Calculated properties

compound, space group, case, expt., theory, bulk modulus [GPa]
Hf3BN2, Immm, -, -, r2SCAN, 241
manganese aluminium boride MAB phase, -, spin polarisation off, -, r2SCAN, 258
AgZn2BO4, I-42m, -, -, r2SCAN, 165
Ge3Se4, P212121, -, -, r2SCAN+rVV10, 28
Cr3AlB4, Pmmm, -, -, r2SCAN, 223
hawleyite (cadmium monosulfide), -, -, CdS (P63mc): bulk modulus = 61.5 GPa, r2SCAN+rVV10, 63
hexagonal tantalum diboride, -, -, "bulk modulus = 336.3 GPa (AlB2-type hexagonal, powder, equation of state from high-pressure X-ray diffraction)", PBEsol, 320
Rb2K4Co2O5, P42/mnm, -, -, r2SCAN+rVV10, 44
Sr2IrO4, I4/mmm, -, "Sr2IrO4 (I41/acd): bulk modulus = 162 GPa (20 K, synchrotron powder XRD in a diamond anvil cell with helium)", r2SCAN, 149
TiMoB, Cmcm, -, -, r2SCAN, 233
β-Nb2N, P-31m, -, -, r2SCAN, 271
V3B4, Immm, -, -, r2SCAN, 292
K2SnAs2Se6, P-3, -, -, r2SCAN+rVV10, 29
Fe2Ge, P-3m1, -, -, r2SCAN, 142
alpha-quartz SiO2, P3221, -, "bulk modulus = 37.8 GPa (α-quartz, 298 K, adiabatic)", r2SCAN, 38
Mn2Sn3O8, P63mc, -, -, r2SCAN+U, 129
Rb2Mg2S3, C2/m, -, -, r2SCAN+rVV10, 31
FeNi8, I4/mmm, -, -, r2SCAN, 219
Mn2Pd3, Cmcm, -, -, r2SCAN, 148
VNi15Al4, P4/mmm, -, -, r2SCAN, 210
hexagonal yttrium trihydroxide, -, -, -, r2SCAN+rVV10, 87
HfMnSb2, P-3m1, -, -, r2SCAN, 68
Nb5C2, C2/c, -, -, r2SCAN, 221
MgFeCr4O8, F-43m, -, -, r2SCAN+U, 190
VCo5, Cmmm, -, -, r2SCAN, 187
Hf3AlC, Cmcm, -, -, r2SCAN, 151
LiCaP3O9, P-1, -, -, r2SCAN+rVV10, 60
CeB2C, R-3m, spin polarisation off, -, r2SCAN, 166
Ga3Te, R-3m, -, -, r2SCAN+rVV10, 51
YNiAl2, Cmcm, -, -, r2SCAN, 97
Ba3WN3, P63/m, -, -, r2SCAN, 43
V4AlSn, P4/mmm, -, -, r2SCAN, 109